Calculated properties

| crystal | space group | theory | remark | result | measured |
|---|---|---|---|---|---|
| Ga₃Pt₄La₂ | Cmce | r2SCAN meta-GGA | - | Fermi-surface variation of the superconducting energy gap Δ calculated with r2SCAN 41 %; clean-limit coherence length (r2SCAN) 36 nm; London magnetic penetration depth of the defect-free crystal from r2SCAN 99 nm; electron–phonon coupling constant times mean square phonon energy in r2SCAN 95 meV²; Allen-Dynes logarithmic average frequency ωln calculated with the r2SCAN functional 6.4 meV | - |
| Mn₃Tm₂Ge₅ | P4/mnc | r2SCAN meta-GGA | - | ρ_calc 8.38 g/cc; energy above the convex hull of competing phases 44 meV/atom; Fermi-level density of states 0.50 per eV per atom | - |
| CuGa3As2Se2 | P-4m2 | HSE06 hybrid DFT | - | formation enthalpy -0.5 eV atom⁻¹ | - |
| GaS | R-3m | HSE06 hybrid DFT | - | calculated minimum direct band gap 2.59 eV | GaS (3-layer polytype, R-3m): band gap 2.55 eV (film, room-temperature photoluminescence) |
| nitratine (NaNO₃) | - | HSE06 hybrid DFT | - | calculated energy gap 5.2 eV | - |
| Fe₃ZrGe₂(001) surface | Pmmn | r2SCAN meta-GGA | - | surface formation energy 1.9 J/m2 | - |
| Sc2Te | Pnma | r2SCAN meta-GGA | - | shear modulus μ 42 GPa; Young's modulus (Y) 106 GPa | - |
| Sn₃Se₄ | Pbam | r2SCAN meta-GGA | - | ρ_calc 5.17 g/cc; energy above the convex hull of competing phases 24 meV/atom; E_coh per atom 3.26 eV atom⁻¹ | - |
| ZnPd₄ | R-3m | r2SCAN meta-GGA | the magnetic order is undecided | magnetic moment per atom 0.0 μB/atom | - |
| ZrTe₄ | P4/mcc | r2SCAN meta-GGA | without scattering by electrons; metallic, and in good metals electrons carry most of the heat; the lattice part leaves out scattering by electrons, so may be too high | Wiedemann–Franz estimate of κe at room temperature 8.10 W/m·K; lattice thermal conductivity along the a axis at room temperature from the Boltzmann transport equation with r2SCAN 3.28 W/m·K; BTE-calculated b-direction phonon thermal conductivity κph at room temperature in r2SCAN 3.28 W/m·K; lattice contribution to the c-axis thermal conductivity at room temperature from Boltzmann transport theory at the r2SCAN level 5.30 W/m·K; average LTC at room temperature excluding isotope scattering, from r2SCAN Boltzmann transport calculations 4.02 W/m·K; largest principal value of the r2SCAN BTE lattice thermal conductivity tensor at room temperature 5.30 W/m·K | - |
| monoclinic MoGd₂O₆ | - | r2SCAN meta-GGA | - | min. optical phonon freq. (Γ point) 74 1/cm | - |
| ZrHf₂N₄(101) surface | Pnma | r2SCAN meta-GGA | - | surface formation energy 1.9 J/m2 | - |